Calculated properties

BaCaAg2Te2F2 (P4mm, #99) by PET-MAD-S 1.6 (machine-learned potential) → c44 22.68 GPa, Poisson's ratio (Voigt–Reuss–Hill average) 0.318, aggregate compressional wave velocity V_P 3.569 km/s, speed of sound (shear waves, polycrystal) 1.843 km/s, elastic Debye temperature θ_D 215.9 K
PbTiO3 (P21/m) by MACE-MPA-0 (machine-learned potential) → E_f -2.48 eV/atom [lab value: PbTiO3 (distorted CaTiO3 type, P4mm): formation enthalpy = -286.5 kcal/mol (298 K)]
ScC3O6H3 (R3m, #160) by r²SCAN → m_e* 1.23 m₀
niobium tungsten vanadium germanide (NbWV2Ge2) (P4mm, #99) by r²SCAN → calculated energy gap 0.00 eV
cadmium tin fluoride (CdSnF6) (Fm-3m, #225) by GGA-PBEsol → volume per atom 18.4 Å3/atom [lab value: CdSnF6 (R-3): volume = 15.06 Å³/atom (diffraction)]
niobium tungsten silicide (NbWSi) (Pnma, #62) by PET-OMat-S (machine-learned potential) (remark: without LO-TO splitting) → highest phonon wavenumber at q = 0 (without LO–TO splitting) 437 cm-1
InSb-IV (Cmcm), +2.4% uniaxial strain along [001] by HSE → calculated energy gap 0.00 eV [lab value: unstrained InSb (zincblende, F-43m): band gap = 0.17 eV (300 K)]
palladium gallium germanide (Pd2Ga2Ge) (P-3m1, #164) by MACE-MPA-0 (machine-learned potential) → volume per atom 16.9 Å3/atom
PtSi4C4Sn (P3m1, #156), +1% equibiaxial strain in (11-20) by PET-OMat-S (machine-learned potential) (remark: without LO-TO splitting) → highest phonon wavenumber at q = 0 (without LO–TO splitting) 852 cm-1
CuCo5 intermetallic (P-62m, #189) by GGA-PBEsol → volume per atom 10.5 Å3/atom
YPd intermetallic (Cmcm, #63), -1.2% [010] uniaxial strain by HSE (remark: without LO-TO splitting) → highest phonon wavenumber at q = 0 (without LO–TO splitting) 173 cm-1
Li2H4O2BrI (Pmm2), +1% uniaxial strain along [001] by DFT-LDA → strain energy per atom 0.160 meV/atom, uniaxial stress (tension positive) 0.402 GPa
VZn3Ga3 (R-3m) by GGA-PBEsol → lowest Γ-point phonon frequency excluding acoustic modes (imaginary reported as negative) 61.36 cm-1, phonon-limited in-plane resistivity ρ_ab at 300 K 12.19 μΩ cm, c-axis resistivity due to electron-phonon scattering at 300 K 18.72 μΩ cm, λ_ep 0.281, electron mean free path at 300 K 11.00 nm
IrRh5Ni3 intermetallic (P31m, #157), lattice fixed to that of Co5IrNi3 by r²SCAN (remark: doubtful: two programs disagree under PBEsol) → density of electronic states g(E) within roughly 0.2 eV on either side of the Fermi level 1.224 states/eV per atom
MgCd3S2Se2 (Fmm2, #42) by GGA-PBEsol → hole eff. mass (directional harmonic avg.) 0.324 m₀, shear modulus (VRH average) 16.25 GPa, E_Hill 44.39 GPa, Poisson's ratio (Voigt–Reuss–Hill average) 0.366, aggregate compressional wave velocity V_P 4.045 km/s
RuPt3 (Pm-3m) by HISS+SOC → volume per atom 14.5 Å3/atom